Computed values

GaAuSc2Ge2 in Pmm2 by vdW-DF → formation energy -0.4 eV per atom
SnZrHf2O8 in Pmm2 by DFT-PBEsol → formation energy -3.1 eV per atom
ZrSi5N8 in I-4 by DFT-PBEsol (remark: doubtful: it includes the strain energy of another functional's geometry) → formation energy -1.3 eV per atom
Ta3Nb3Pb2 in Pmm2 by MACE-MPA-0 (machine-learned potential) → formation energy 0.2 eV per atom
Al2GaSb3 in Cm by DFT-PBEsol → formation energy -0.1 eV per atom
Al3Co3MoTi in R-3m by DFT-r2SCAN → formation energy -0.2 eV per atom
MoCsF3 in Pm-3m by DFT-PBE (remark: doubtful: it includes the strain energy of another functional's geometry) → formation energy -1.7 eV per atom
MnTl2NaO3 in P42/mnm by PBE+U → formation energy -1.3 eV per atom
Al8CuRuIr2 in Cmmm by DFT-PBEsol → formation energy -0.4 eV per atom
InGa2B3As6 in P3m1 by DFT (LDA) → formation energy 0.2 eV per atom
Pt2Pd2GeNi in Pmmm by DFT (LDA) (remark: doubtful: it includes the strain energy of another functional's geometry) → formation energy 0.0 eV per atom
V2Ti3N5 in R-3m by DFT-PBEsol → formation energy -1.7 eV per atom
PtCo in Pm-3m by DFT-r2SCAN → formation energy -0.1 eV per atom; vs observed: PtCo (P4/mmm): formation enthalpy = -25 kJ/mol (thermochemical compilation)
ErMn2F8 in I-42m by PBE+U → formation energy -3.4 eV per atom
GeSSe in Pc by DFT (LDA) (remark: doubtful: it includes the strain energy of another functional's geometry) → formation energy -0.3 eV per atom
Ge3C in P3m1 by r2SCAN+rVV10 → formation energy 0.6 eV per atom
Ge2SnSe2Te in Imm2 by PET-OMat-S (machine-learned potential) → formation energy -0.2 eV per atom
SnMg2GeO6 in R3 by AM05 → formation energy -2.0 eV per atom
In3NP2 in P3m1 by DFT-r2SCAN → formation energy -0.1 eV per atom
Al3Ga2In3N8 in P3m1 by PET-MAD-S 1.6 (machine-learned potential) → formation energy -0.7 eV per atom
Sc2AlN3 in C2/m, ordered C2/m structure with 44% unlike-atom pairs by DFT-r2SCAN → formation energy -1.9 eV per atom
AlGa2GdO6 in Cm by DFT-PBE → formation energy -2.5 eV per atom
NiCu2AgF7 in P-1 by PBE+U → formation energy -1.9 eV per atom
Ga3InB2P6 in P3m1 by PET-OMAD-S (machine-learned potential) → formation energy -0.1 eV per atom
Co3Pd3Sn2 in R3m by DFT (LDA) → formation energy -0.1 eV per atom
NdNi2GaAl2 in Cmcm by DFT-PBE → formation energy -0.6 eV per atom
Hg3Mg3As2P in P-6 by DFT-r2SCAN (remark: doubtful: it includes the strain energy of another functional's geometry) → formation energy -0.2 eV per atom
ZnHgTe2 in P-4m2 by DFT-PBEsol → formation energy -0.3 eV per atom
AuScCl4 in C2/m by SevenNet-0 (machine-learned potential) (remark: doubtful: it includes the strain energy of another functional's geometry) → formation energy -1.4 eV per atom
AsSb3Se2Te4 in R3m by PBE+D3(BJ) → formation energy -0.1 eV per atom
potassium tetrafluorocuprate(II) in C2/m by SevenNet-l3i5 (machine-learned potential) → formation energy -2.3 eV per atom
TiSiC2 in P63mc by DFT-PBEsol → formation energy -0.1 eV per atom